{"formula": "Li6AsP", "sg": "P-6m2", "case": "superlattice with 1/1 periodicity", "xc": "RS-DDH", "theoretical bandgap energy [eV]": 1.3}
{"formula": "α-cristobalite SiO2", "sg": "P41212", "xc": "r2SCAN meta-GGA", "cell parameter a [Å]": 4.982, "length of lattice vector c [Å]": 6.921, "theoretical density [g cm⁻³]": 2.323, "average distance from each atom to its closest neighbor [Å]": 1.612, "experiment": "a = 4.98, c = 6.95 Å (α-cristobalite), density = 2.26 g/cm³ (cristobalite, X-ray density, phase in fly ash sintered at 1200 C, X-ray diffraction)"}
{"formula": "cubic antiperovskite Sr3GeO", "sg": "Pm-3m", "xc": "HSE06 hybrid DFT", "volume per atom [Å^3/atom]": 26, "experiment": "Sr3GeO (Pnma): volume = 25.73 Å³/atom (diffraction)"}
{"formula": "half-Heusler TiIrAs", "xc": "mBJ", "hole eff. mass (directional harmonic avg.) [m_e]": 0.459}
{"formula": "Ru2Pt3", "sg": "R-3m", "case": "(0001) biaxial strain, ε_∥ = +2.4%, ε_⊥ = 0", "xc": "r2SCAN meta-GGA", "average distance from each atom to its closest neighbor [Å]": 2.715, "shortest Pt nearest-neighbour distance [Å]": 2.788, "maximum first-shell Pt–neighbour separation r_max [Å]": 2.874}
{"formula": "MgY4Se7", "sg": "Cm", "case": "+3% uniaxial deformation along [010], cell otherwise fixed", "xc": "DFT (PBEsol)", "theoretical minimum direct band gap [eV]": 1.136}
{"formula": "In4Co", "sg": "I4/mmm", "xc": "AM05", "remark": "doubtful: it includes the strain energy of another functional's geometry", "heat of formation [eV/atom]": 0.1}
{"formula": "Li3ReO4", "sg": "I-42m", "xc": "SCAN+rVV10", "heat of formation [eV/atom]": -1.9}
{"formula": "YSc2InN", "sg": "P4/mmm", "case": "uniaxially strained by +1.5% along [110]", "xc": "DFT-LDA", "volume per atom [Å^3/atom]": 18}
{"formula": "HfPt5", "sg": "P2/m", "xc": "MACE-MPA-0 (machine-learned potential)", "volume per atom [Å^3/atom]": 16}
{"formula": "BaSr2MgSi2O8", "sg": "P-3m1", "case": "keeping the BaCa2MgSi2O8 lattice", "xc": "HSE06 hybrid DFT", "theoretical minimum direct band gap [eV]": 7.167}
{"formula": "HgGa4P4Se", "sg": "R3m", "xc": "DFT (PBEsol)", "minimum optical phonon frequency ω_min at the Γ point (imaginary modes negative) [cm-1]": 23.27}